According to PW91, cubic perovskite cesium tin iodide (-1.6% uniaxial strain along [001]) has an atomic volume of 49.3 Å3/atom. In the lab, unstrained CsSnI3 (Pnma) shows a volume of 43.59 Å³/atom (300 K, diffraction). At the GGA-PBEsol level, FeCoPtNi (space group Pmmm) shows an atomic volume of 11.9 Å3/atom. At the GGA-PBEsol level, TeSe (space group P4/mmm) (-1.5% uniaxial strain along [110]) shows a lattice parameter along the a axis of 4.184 Å, a c lattice constant of 2.987 Å, a crystallographic density D_x of 6.563 g cm⁻³, a mean NN distance of 2.920 Å, a minimum first-shell coordination distance d_min of Te of 2.920 Å and a longest Te bond length in the first coordination shell of 2.997 Å. At the PET-OMAD-S+D3(BJ) (machine-learned potential) level, ordered Sn0.5Ge0.5SSe (space group Pm) (+1.6% uniaxial strain along [001]) shows an atomic volume of 20.8 Å3/atom. According to GGA-PBEsol, platinum silicide (PtSi) (space group P4/nmm) has an atomic volume of 14.3 Å3/atom. As measured, PtSi (Pnma) has a volume of 14.79 Å³/atom (diffraction). According to GW (G0W0 from PBE), wurtzite magnesium telluride has a theoretical minimum direct energy gap of 3.674 eV. In the lab, MgTe (P63mc) shows a band gap of 3.49 eV (β, wurtzite, direct). According to MACE-MPA-0 (machine-learned potential), Sn2PbSi5 (space group Cmm2) has an E_form of 0.21 eV/atom. According to DFT-LDA, B2Te5 (space group I4/m) has a C13 of 13.55 GPa, a C33 of 123.8 GPa, a C44 of 23.08 GPa, a Poisson's ratio ν_H in the Hill approximation of 0.165, an aggregate compressional wave velocity V_P of 3.305 km/s and a speed of sound (shear waves, polycrystal) of 2.094 km/s. According to GGA-PBEsol, γ-Ge3N4 (space group Fd-3m) (remark: doubtful) has a structural energy difference relative to the P31c form of 60.20 meV/atom. According to r²SCAN, Ag2ZnSiSe4 (space group I-4) has an E_form of -0.47 eV/atom. At the GGA-PBEsol level, SiAl6 (space group C2/m) shows a mean Si-site bond distance (CN = 12) of 2.797 Å. At the GGA-PBEsol level, ordered Na0.5Li0.5Mn2S4 (space group F-43m) shows an E_form of -0.70 eV/atom.